Simulation summary

InAl3N4 (indium aluminum nitride) [Cm, no. 8] by r2SCAN meta-GGA → rigidity modulus 103 GPa, modulus of elasticity in tension 261 GPa
Ba2InGaO5 [Imma] by r2SCAN meta-GGA → rigidity modulus 54 GPa, modulus of elasticity in tension 139 GPa
ScVO4 (scandium vanadium oxide) [P-1, no. 2] by r2SCAN+U → rigidity modulus 38 GPa, modulus of elasticity in tension 99 GPa
AlB2-type HfB2 by r2SCAN meta-GGA → rigidity modulus 253 GPa, modulus of elasticity in tension 572 GPa; vs expt.: shear modulus = 228 GPa, Young's modulus = 500 GPa (polycrystal)
Co2RuSn3 intermetallic [Pmma, no. 51] by r2SCAN meta-GGA → rigidity modulus 66 GPa, modulus of elasticity in tension 168 GPa
X2-Sc2SiO5 [C2/c, no. 15] by r2SCAN meta-GGA → rigidity modulus 70 GPa, modulus of elasticity in tension 178 GPa
B2 ScMg by r2SCAN meta-GGA → rigidity modulus 32 GPa, modulus of elasticity in tension 79 GPa
HfMn6Ga2Sn4 intermetallic [P6/mmm, no. 191] by r2SCAN meta-GGA → rigidity modulus 58 GPa, modulus of elasticity in tension 141 GPa
double perovskite La2FeCrO6 [P2_1/c, no. 14] by r2SCAN+U → rigidity modulus 91 GPa, modulus of elasticity in tension 234 GPa
Rh3Cu2 intermetallic [R-3m, no. 166] by r2SCAN meta-GGA → rigidity modulus 99 GPa, modulus of elasticity in tension 258 GPa
C49-TiSi2 by r2SCAN meta-GGA → rigidity modulus 116 GPa, modulus of elasticity in tension 270 GPa; vs expt.: TiSi2 (C49, Cmcm): Young's modulus = 142 GPa (film, wafer curvature); TiSi2 (Fddd): shear modulus = 115 GPa
Y3GeS2 [Immm] by r2SCAN meta-GGA → rigidity modulus 58 GPa, modulus of elasticity in tension 142 GPa